HSE06 hybrid DFT predicts that HgZn3O4 (space group No. 31) has a theoretical smallest direct band-gap energy Eg,dir of 1.27 eV, a theoretical Eg^SOC of 1.25 eV, a density of 7.27 g/cm^3 and an energy above the convex hull of competing phases of 55 meV per atom.
HSE06+D3 gives Cu2ZnSiTeS3 (space group No. 1) a theoretical smallest direct band-gap energy Eg,dir of 2.43 eV, a theoretical Eg^SOC of 2.37 eV, a density of 4.77 g/cm^3 and an energy above the convex hull of competing phases of 36 meV per atom.
HSE06 hybrid DFT predicts that La2MgGeO6 (space group No. 148) has a theoretical smallest direct band-gap energy Eg,dir of 6.10 eV and a theoretical Eg^SOC of 5.98 eV.
HSE06 hybrid DFT gives UO2(C3H12N2)(SO4)2·H2O (space group No. 13) a theoretical smallest direct band-gap energy Eg,dir of 4.40 eV and a theoretical Eg^SOC of 4.14 eV.
HSE06 hybrid DFT gives Y2CS (space group R-3m) a theoretical smallest direct band-gap energy Eg,dir of 0.71 eV and a theoretical Eg^SOC of 0.38 eV.
HSE06 hybrid DFT gives NaCaVO4 (space group No. 63) a theoretical smallest direct band-gap energy Eg,dir of 5.34 eV.
HSE06 hybrid DFT gives PKU-5 (Al4B6O15) a theoretical smallest direct band-gap energy Eg,dir of 8.00 eV.
HSE06 hybrid DFT predicts that Ga2Se3 (space group No. 166) has a theoretical smallest direct band-gap energy Eg,dir of 0.53 eV. In experiments on Ga2Se3 (α, sphalerite, F-43m), the smallest direct gap is 2.1 eV.
HSE06 hybrid DFT predicts that InGaO3 II has a theoretical smallest direct band-gap energy Eg,dir of 3.54 eV, a density of 6.73 g/cm^3 and an energy above the convex hull of competing phases of 10 meV per atom. Measurements on InGaO3 (β-Ga2O3 type, C2/m) find a band gap of 3.3 eV (approximate).
r²SCAN+U gives GaCrO3 (space group R-3) a theoretical smallest direct band-gap energy Eg,dir of 3.62 eV and a theoretical Eg^SOC of 3.57 eV.
HSE06 hybrid DFT predicts that K3ReN3 (space group No. 14) has a theoretical smallest direct band-gap energy Eg,dir of 2.85 eV.
HSE06 hybrid DFT gives SrCdGeS4 (space group No. 40) a theoretical smallest direct band-gap energy Eg,dir of 3.40 eV. In the lab, it shows a band gap of 2.6 eV (powder).